Calculated properties

| compound | space group | case | functional | remark | result | experiment |
|---|---|---|---|---|---|---|
| Cs2NaScCl6 double perovskite | - | -1% biaxial strain in the (001) plane | DD-r2SCANH | - | calculated E_g^dir 7.655 eV | - |
| ZrGeO4 | P4/nbm | +2% biaxial strain in the (001) plane | DSH | - | calculated E_g^dir 6.189 eV | - |
| C6H4ClNO | P21 | +1% biaxial strain in the (100) plane | rVV10 | - | calculated E_g^dir 0.551 eV | - |
| PbTa2O6 | Pmma | - | HSE06 | - | calculated E_g^dir 4.400 eV | - |
| HfSe2 | Pca21 | - | RS-DDH | - | calculated E_g^dir 1.584 eV | HfSe2 (1T, P-3m1): smallest direct gap 2.02 eV (reflectivity) |
| PdGeS2Se | C2/m | +0.75% biaxial strain in the (010) plane | r2SCAN+rVV10 | - | calculated E_g^dir 1.557 eV | - |
| Rb3TaSe4 | I-43m | - | AM05 | - | calculated E_g^dir 2.150 eV | - |
| La2CuP2O | C2/m | - | HSE06 | - | calculated E_g^dir 0.501 eV | - |
| TiSeS4 | P2/m | -3.6% biaxial strain in the (100) plane, other dimensions held | r2SCAN0 | - | calculated E_g^dir 1.798 eV; median ħω of optical transitions 4.420 eV | - |
| MgSc2GeN4 | I-42m | -0.5% uniaxial strain along [100] | HSE06 | - | calculated E_g^dir 4.372 eV; E_strain 0.102 meV/atom; applied uniaxial stress (σ > 0 for tension) -0.459 GPa | - |
| SrAuO2 | C2/m | -0.5% uniaxial strain along [010] | evGW@r2SCAN | - | calculated E_g^dir 3.994 eV | - |
| MgGa2Se2S2 | C2 | on the lattice of MgAl2Se2S2 | HSE06 | - | calculated E_g^dir 2.704 eV | - |
| titanite-type CaGe2O5 | C2/c | +2.4% biaxial strain in the (100) plane | HSE06 | - | calculated E_g^dir 4.085 eV | - |
| C7H8N4Te | P21 | - | rVV10 | doubtful: the cell isn't fully relaxed | calculated E_g^dir 1.407 eV | - |
| CdZn2Se2Te | P3m1 | - | r2SCAN0 | - | calculated E_g^dir 1.718 eV | - |
| Bi3SbS3Te3 | Pm | - | HSE06 | - | calculated E_g^dir 0.814 eV | - |
| YScO3 | Pnma | -3% uniaxial strain along [001] | PBEsol | - | calculated E_g^dir 4.555 eV | - |
| TlAuS2 | Cmcm | - | LDA | - | calculated E_g^dir 0.978 eV | - |
| SnS2 | P21/c | - | HSE06+D3 | - | calculated E_g^dir 3.053 eV | SnS2 (P-3m1): smallest direct gap 2.88 eV (optical measurement) |
| Ge2HfSiO8 | Pmmm | - | HSE06 | - | calculated E_g^dir 3.550 eV | - |
| Sn2Ge3SSe4 | R3m | +1.2% biaxial strain in the (10-10) plane | HSE06 | - | calculated E_g^dir 0.534 eV; E_strain 1.235 meV/atom; average in-plane normal stress (+ tensile, − compressive) 0.690 GPa | - |
| C16H16N2Se4 | P-1 | - | HSE06+D3(BJ) | - | calculated E_g^dir 2.098 eV | - |
| La2YScO6 | P21/c | +1.6% biaxial strain in the (001) plane | HSE06 | - | calculated E_g^dir 6.014 eV; E_strain 5.960 meV/atom; average in-plane normal stress (+ tensile, − compressive) 4.281 GPa | - |
| Hf2ZrGeO8 | C2/m | - | r²SCAN | - | calculated E_g^dir 2.954 eV | - |
| Mg2SnSi2O8 | C2/m | on the lattice of Mg2SnGe2O8 | GW (G₀W₀@r2SCAN) | - | calculated E_g^dir 5.956 eV | - |
| LuAlCl6 | C2 | - | PBEsol | - | calculated E_g^dir 4.645 eV | - |
| CuBS2 | I-42d | +2.25% shear strain between [110] and [001] | PBEsol | - | calculated E_g^dir 1.604 eV | CuBS2 (I-42d): optical gap 3.61 eV (at an unstated temperature, by diffuse reflectance, on a powder) |
| Sc3Ag3Te2Se4 | C2/m | +1.12% shear strain between [001] and [010] | r²SCAN | - | calculated E_g^dir 1.217 eV | - |
| Cd5ZnSSe5 | P3m1 | - | PBE0 | - | calculated E_g^dir 2.217 eV; median ħω of optical transitions 6.760 eV | - |
| In6TeSe2S3 | P3m1 | - | revPBE0 | - | calculated E_g^dir 1.387 eV | - |
| C2H8N4O3 | P21/c | at 1.5 GPa | vdW-DF-C09 | - | calculated E_g^dir 5.281 eV | - |
| Ga2Sc3N5 | C2/m | +3% biaxial strain in the (010) plane | r2SCAN0 | - | calculated E_g^dir 3.947 eV | - |